| formula | space group | system | theory | remark | result | measured |
|---|---|---|---|---|---|---|
| Mn6 P4 Ti1 | P-6m2 | - | DFT (PBE) | - | maximum site-projected spin moment 1.900 μ_B | - |
| Bi12 Eu1 Pd4 | Im-3 | - | PBE+U | - | maximum site-projected spin moment 6.760 μ_B | - |
| Fe1 La1 Sb3 | Pbcm | - | DFT (PBE) | - | maximum site-projected spin moment 1.480 μ_B | - |
| Co1 Mg1 O2 | P3m1 | - | DFT (PBEsol) | - | maximum site-projected spin moment 2.447 μ_B | - |
| Nb2TiVO8 | Cm | +1.5% uniaxial strain along [010], other dimensions held | DFT (PBEsol) | - | maximum site-projected spin moment 1.641 μ_B; strain energy E_s 2.708 meV/atom; σ (uniaxial, tension positive) 4.527 GPa | - |
| Cr4 K1 Ni3 O12 | Im-3 | - | PBE+U | - | maximum site-projected spin moment 2.700 μ_B | - |
| CrTiCN | Cm | +2.4% biaxial strain in the (001) plane | HSE06 hybrid DFT | - | maximum site-projected spin moment 2.590 μ_B | - |
| Mn4Co11Ge5 | R-3m | - | DFT (PBE) | - | maximum site-projected spin moment 3.080 μ_B | - |
| K2NaMn2F7 | I4/mmm | - | r2SCAN meta-GGA | - | maximum site-projected spin moment 4.580 μ_B | - |
| Ba2 Ca1 O6 Os1 | Fm-3m | - | HSEsol | - | maximum site-projected spin moment 1.471 μ_B | - |
| Cr1 Fe3 O6 | R3 | - | r2SCAN meta-GGA | - | maximum site-projected spin moment 4.042 μ_B | - |
| tolbachite (copper(II) chloride) | C2/m | [100]–[010] shear strain: +4.5% | rev-vdW-DF2 | - | maximum site-projected spin moment 0.475 μ_B; strain energy E_s 1.383 meV/atom; τ_shear 0.444 GPa | unstrained CuCl2 (monoclinic layered, C2/m): ordered moment 0.5 μB (for Cu, 2 K, neutron powder diffraction) |
| Hg2 Mn3 O8 | C2/m | - | PBE0 | - | maximum site-projected spin moment 3.007 μ_B | - |
| MgNiFe4O8 | F-43m | - | DFT (PBEsol) | - | maximum site-projected spin moment 1.133 μ_B | - |
| Cr1 Na3 O4 Rb2 | Ibam | - | r2SCAN meta-GGA | - | maximum site-projected spin moment 2.740 μ_B | - |
| Ga1 Ni3 Zr2 | P6_3/mmc | - | DFT (PBE) | - | maximum site-projected spin moment 0.000 μ_B | - |
| Co2 Nb1 Ta2 | P4/mbm | - | DFT (PBE) | - | maximum site-projected spin moment 0.000 μ_B | - |
| Ca2 Fe6 O12 Sr1 | P-6 | - | r2SCAN meta-GGA | - | maximum site-projected spin moment 4.060 μ_B | - |
| Nb1 P4 Pd4 V4 | I4/m | - | DFT (PBE) | - | maximum site-projected spin moment 0.000 μ_B | - |
| Nb4 Se8 V1 | P6_3/mmc | under 4 GPa | HSE06 hybrid DFT | - | maximum site-projected spin moment 1.853 μ_B | - |
| manganese aluminate spinel | - | - | mBJ | - | maximum site-projected spin moment 4.447 μ_B | ordered moment 3.3 μB (spinel, for Mn, neutron diffraction) |
| Cl2 I2 V1 | Cmmm | keeping the TaCl2I2 lattice | rev-vdW-DF2 | - | maximum site-projected spin moment 1.089 μ_B | - |
| C1 Mn2 Ta3 | P4_132 | - | DFT (PBE) | - | maximum site-projected spin moment 2.460 μ_B | - |
| Ag2ZnV2F14 | C2/m | - | PBE+U | - | maximum site-projected spin moment 1.020 μ_B | - |
| Ba4 Co2 O7 | Cmce | - | PBE+U | - | maximum site-projected spin moment 2.880 μ_B | - |
| Ga1 Mn1 | Pm-3m | - | DFT (PBE) | not the ground state | maximum site-projected spin moment 2.560 μ_B | - |
| Li5CrSi2O8 | C2 | - | r2SCAN meta-GGA | - | maximum site-projected spin moment 2.830 μ_B | - |
| La2 O7 V2 | I4_1/a | - | r2SCAN meta-GGA | - | maximum site-projected spin moment 1.040 μ_B | - |
| monoclinic potassium chromium trifluoride | - | (001)-plane biaxial strain: -1.6% | DFT (PBE) | - | maximum site-projected spin moment 3.709 μ_B; strain energy E_s 2.595 meV/atom; mean in-plane stress (negative in compression) -1.504 GPa | KCrF3 (C2/m): ordered moment 3.34 μB (for Cr, at 10 K, by neutron diffraction, on a polycrystal) |
| Fe1 In2 Mn1 O6 | P-6m2 | [0001]–[1-100] shear strain: +2.25% | DFT (PBE) | - | maximum site-projected spin moment 3.943 μ_B; strain energy E_s 1.467 meV/atom; τ_shear 1.717 GPa | - |
| GdRh3Hg3Ge4 | P-6m2 | - | PBE+U | - | maximum site-projected spin moment 6.930 μ_B | - |
| Al9 Fe2 Sr1 | P6/mmm | - | DFT (PBE) | - | maximum site-projected spin moment 0.000 μ_B | - |